When Pb2CGe (R3m) is calculated with PBE+D3, the V/N is 25.7 Å^3/atom.
We ran LDA on Zn3SSe2 (P3m1) (+0.5% uniaxial strain along [1-100]) and found that its V/N is 20.8 Å^3/atom.
We ran GGA-PBEsol on Hg2SSe (P3m1) (+1.2% biaxial strain in the (0001) plane) and found that its V/N is 27.6 Å^3/atom.
We ran SevenNet-l3i5+D3(BJ) (machine-learned potential) on CeCuGeH (P-3m1) and found that its V/N is 15.4 Å^3/atom.
We ran GGA-PBE on NaNdS2 (R-3m) (+0.5% (0001) biaxial strain) and found that its V/N is 24.6 Å^3/atom.
We ran PET-MAD-S 1.6+D3(BJ) (machine-learned potential) on ordered Ta0.5Nb0.5P (Imm2) and found that its V/N is 15.6 Å^3/atom.
When HfSiO4 (hafnium silicate) (P21/m) is calculated with MACE-MPA-0 (machine-learned potential), the V/N is 10.9 Å^3/atom. When HfSiO4 (I41/amd) is measured, the volume is 10.73 Å³/atom (diffraction).
We ran r²SCAN on Ca3Pb (Pm-3m) (-1% (110) biaxial strain) and found that its V/N is 31.6 Å^3/atom.
We ran PBE+U on LiGd3GeS7 (P63) and found that its V/N is 21.0 Å^3/atom.
We ran GGA-PBE on ThCr2Si2-type SrCo2P2 (I4/mmm) and found that its V/N is 16.6 Å^3/atom. Measurements on it find a volume of 16.71 Å³/atom (diffraction).
We ran SevenNet-l3i5 (machine-learned potential) on NaBrF (I4/mmm) and found that its V/N is 20.0 Å^3/atom.
When Na2Li3CrF8 (R-3m) is calculated with PBE+U, the V/N is 12.4 Å^3/atom.